Q: What does r²SCAN+rVV10 give for RbNi2As4 (I4/mmm)?
A: The net magnetic moment μ is 0.0 μ_B/atom.

Task: estimate the r²SCAN+D4 result for WTeSe (P63mc).
Answer: calculated band gap of the free-standing monolayer 1.47 eV

Q: What does HSEsol give for KInS2 (I4/mcm)?
A: The mean atomic volume is 25 Å3/atom.
Experiment gives KInS2 (C2/c) a volume of 27.91 Å³/atom (diffraction).

Q: What does r²SCAN give for osmium digermanide (OsGe2) (C2/m)?
A: The calculated density is 11.82 g cm⁻³, the E_compound − E_competing phases is -11 meV per atom, the cohesive energy of the solid is 5.35 eV/atom and the electronic density of states at the Fermi level N(EF) is 0.09 per eV per atom.
In the lab, OsGe2 (C2/m) shows a density of 11.1 g/cm³ (monoclinic, pycnometric).

Task: estimate the a study of an altermagnet's splitting in HSE06 (with r²SCAN's k-mesh correction) result for cobaltous oxide (CoO) (P63/mmc) (remark: from a coarse k-mesh).
Answer: average altermagnetic spin splitting (HSE06) 0.075 eV

Task: estimate the r²SCAN+U result for KNiCoF6 (P42/mmc).
Answer: calculated density 3.73 g cm⁻³ and E_compound − E_competing phases 38 meV per atom

Q: What does rev-vdW-DF2 give for CaBi2Te2S2 (R-3m)?
A: The enthalpy of formation is -0.8 eV/atom.

Q: What does r²SCAN+rVV10 give for boron nitride (BN) (P63/mmc)?
A: The enthalpy of formation is -1.4 eV/atom.
In experiments on it, the formation enthalpy is -254 kJ/mol (hexagonal (graphite-like)).